First-principles data

AgF6K2Mn in Fm-3m was studied in PBE, where its density of states within about 0.2 eV of the Fermi energy equals 0.204 states/eV per atom, its spin polarisation near the Fermi level equals 100 % and its largest local magnetic moment (spin contribution) equals 3.701 μB.

Within SCAN, As2LuRh2 in P4/nmm is found to have a density of states within about 0.2 eV of the Fermi energy of 0.434 states/eV per atom.

O4TiV in I-4m2 (+1% strain applied along the [001] axis) was studied in PBE+U, where its density of states within about 0.2 eV of the Fermi energy equals 0.602 states/eV per atom, its spin polarisation near the Fermi level equals 100 % and its largest local magnetic moment (spin contribution) equals 1.123 μB.

AlHf in P4/mmm (at the lattice parameters of TiAl) was studied in vdW-DF-cx, where its density of states within about 0.2 eV of the Fermi energy equals 0.675 states/eV per atom and its Fermi-surface average of v_F equals 5.654 10⁵ m/s.

Within LAK, C54 titanium disilicide (at p = 2.5 GPa) is found to have a density of states within about 0.2 eV of the Fermi energy of 0.327 states/eV per atom.

Within PBEsol, AsB3N2 in P3m1 (at the lattice parameters of B3N2P) is found to have a density of states within about 0.2 eV of the Fermi energy of 0.097 states/eV per atom.

Within PBE, AgAu5 in P2/m (+2.4% (001) biaxial strain, out-of-plane dimension fixed) is found to have a density of states within about 0.2 eV of the Fermi energy of 0.268 states/eV per atom and an average in-plane stress (tensile positive) of 5.539 GPa.

rock-salt HfC in Fm-3m (+1% uniaxial strain along [001]) was studied in PBE+SOC, where its density of states within about 0.2 eV of the Fermi energy equals 0.137 states/eV per atom, its strain energy per atom equals 1.743 meV/atom and its longitudinal stress in uniaxial tension (+) or compression (−) equals 4.461 GPa.

GeHfSiZr in Pmm2 was studied in revTPSS, where its density of states within about 0.2 eV of the Fermi energy equals 0.384 states/eV per atom.

Within r²SCAN, Ge3Pd2Pt4 in Amm2 is found to have a density of states within about 0.2 eV of the Fermi energy of 0.251 states/eV per atom.

Within r2SCAN+rVV10, HfN4NbTa2 in P2/m is found to have a density of states within about 0.2 eV of the Fermi energy of 0.368 states/eV per atom.

Hf3VCN3 in Amm2 (+3% shear strain between [010] and [001]) was studied in LDA, where its density of states within about 0.2 eV of the Fermi energy equals 0.430 states/eV per atom, its spin polarisation near the Fermi level equals 2.99 % and its largest local magnetic moment (spin contribution) equals 0.171 μB.

C2MoSi in P3m1 was studied in r2SCAN+SOC (remark: doubtful: the average over energy may be far from the value at the Fermi level itself, and can even change the other way), where its density of states within about 0.2 eV of the Fermi energy equals 0.284 states/eV per atom.

Within revPBE, RuNb2WC4 in Pmm2 is found to have a density of states within about 0.2 eV of the Fermi energy of 0.410 states/eV per atom.

Within PBE+D3(BJ), platinum dibismuthide (PtBi2) in I4/mmm (-1% biaxial strain parallel to (001)) is found to have a density of states within about 0.2 eV of the Fermi energy of 0.427 states/eV per atom, a strain energy per atom of 2.000 meV/atom and an average in-plane stress (tensile positive) of -1.274 GPa.

Li in Im-3m was studied in PBE, where its density of states within about 0.2 eV of the Fermi energy equals 0.481 states/eV per atom, its Fermi-surface average of v_F equals 8.380 10⁵ m/s, its Drude ħω_p (rms average over x, y and z) equals 6.707 eV and its orientationally averaged ρλ figure of merit equals 9.462 10⁻¹⁶ Ω m². In experiments on Li (Im-3m), the plasma energy is 6.4 eV (by fitting optical data).